Within GGA-PBEsol, AlAs (aluminum arsenide) (remark: without LO-TO splitting) is found to have a highest zone-center phonon of 353 cm-1. Experimentally, it has a highest zone-centre phonon of 363 cm⁻¹ (zinc blende, Raman).

As4Ga2In5Sb3 in R3m (-2.4% [0001] uniaxial strain) was studied in GGA-PBEsol (remark: without LO-TO splitting), where its highest zone-center phonon equals 246 cm-1.

Within GGA-PBEsol, PScZr in P4/nmm (remark: without LO-TO splitting) is found to have a highest zone-center phonon of 318 cm-1.

CoGe2IrLu in I-4m2 ((001) plane strained biaxially by -1.5%) was studied in r²SCAN (remark: without LO-TO splitting), where its highest zone-center phonon equals 303 cm-1.

Within MACE-MPA-0 (machine-learned potential), pyrite-type germanium oxide (remark: without LO-TO splitting) is found to have a highest zone-center phonon of 641 cm-1. In the lab, GeO2 (rutile, P42/mnm) shows a highest zone-centre phonon of 870 cm⁻¹ (single crystal, B2g, Raman).

Within GGA-PBEsol, CrHfPt4 in Pmmm (remark: not the ground state; without LO-TO splitting) is found to have a highest zone-center phonon of 209 cm-1.

tetragonal perovskite strontium hafnate ((110) plane strained biaxially by +0.75%) was studied in r²SCAN (remark: without LO-TO splitting), where its highest zone-center phonon equals 817 cm-1.

hcp gold (-1% [11-20] uniaxial strain) was studied in DFT-LDA (remark: without LO-TO splitting), where its highest zone-center phonon equals 163 cm-1.

Within GGA-PBEsol, InNZr3 in Pm-3m (remark: without LO-TO splitting) is found to have a highest zone-center phonon of 517 cm-1.

beta-InSe in P63/mmc (+2% uniaxial strain along [1-100], other dimensions held) was studied in PET-OMat-S+D3(BJ) (machine-learned potential) (remark: without LO-TO splitting), where its highest zone-center phonon equals 217 cm-1. Measurements on unstrained InSe (P63/mmc) find a highest zone-centre phonon of 227 cm⁻¹ (micro-Raman at room temperature).

TiZnZr in I4mm was studied in PET-OMat-S (machine-learned potential) (remark: without LO-TO splitting), where its highest zone-center phonon equals 242 cm-1.

Within GGA-PBEsol, Ga2N5Sc3 in R3m (remark: without LO-TO splitting) is found to have a highest zone-center phonon of 702 cm-1.